Computed values

TaV2MoO6 (space group R3) was studied in HSE (remark: doubtful), where its theoretical band gap E_g equals 2.04 eV. Within GAM, Al₂In₂AsSb₃ (space group P4̄m2) is found to have a lowest zone-center optical phonon frequency (negative if imaginary) of 47.02 cm-1. Within GGA-PBEsol, scheelite calcium tungstate is found to have a lowest zone-center optical phonon frequency (negative if imaginary) of 76.66 cm-1. AuAg₂RbS₂ (space group C2/m) was studied in SevenNet-l3i5 (machine-learned potential), where its average volume per atom equals 32.5 A^3/atom. Within GGA-PBEsol, aluminum nitride (AlN) (space group Fm3̄m) (remark: without LO-TO splitting) is found to have a highest Γ-point phonon frequency of 464 cm-1. When AlN (F-43m) is measured, the highest zone-centre phonon is 646 cm⁻¹ (film, infrared spectroscopic ellipsometry). Within optB88-vdW, Y4AsS3 (space group I4/mmm) is found to have an average volume per atom of 22.1 A^3/atom. Fr5CuO2Te (space group P4/mmm) (-3% biaxial strain in the (110) plane, other dimensions held) was studied in r2SCAN+D3(BJ)-ATM, where its E(ε) − E(0) equals 11.45 meV atom⁻¹ and its ⟨σ_∥⟩ (tension positive) equals -1.675 GPa. xenon (Xe) (space group P6₃/mmc) (P = 1.5 GPa) was studied in sX-LDA, where its lowest zone-center optical phonon frequency (negative if imaginary) equals 34.64 cm-1. InTi₂NbB (space group P4/mmm) was studied in HISS, where its average volume per atom equals 16.0 A^3/atom. Within PET-OMAD-S (machine-learned potential), Ga₃La₂C (space group Imm2) is found to have a lowest zone-center optical phonon frequency (negative if imaginary) of 43.65 cm-1. Co₂CsP₂ (space group I4/mmm) (uniaxial ε_[001] = +1.6%, ε_⊥ = 0) was studied in r²SCAN (remark: without LO-TO splitting), where its highest Γ-point phonon frequency equals 388 cm-1. Within PET-OMat-S (machine-learned potential), Al₈CoFeCr₂ (space group I4/mmm) (remark: not the ground state) is found to have a single-crystal elastic constant C44 of 130.5 GPa, a Hill-averaged Poisson ratio of 0.271, a polycrystalline longitudinal elastic wave velocity v_l of 7.084 km/s, a polycrystalline transverse sound velocity of 3.974 km/s and a Debye temperature (elastic) of 552.0 K. Within SevenNet-l3i5 (machine-learned potential), Al3PSb2 (space group P3m1) is found to have a ΔH_f of -0.26 eV per atom. Within LDA, CsZn2GaSe4 (space group I222) is found to have an average volume per atom of 28.1 A^3/atom. Within r²SCAN, SnSr₃Se₄ (space group Cmmm) is found to have an electron effective mass m* of 0.31 m_0. AlLuSi₂ (space group P3̄m1) was studied in GGA-PBEsol, where its bulk resistivity at room temperature equals 22.8 uOhm cm.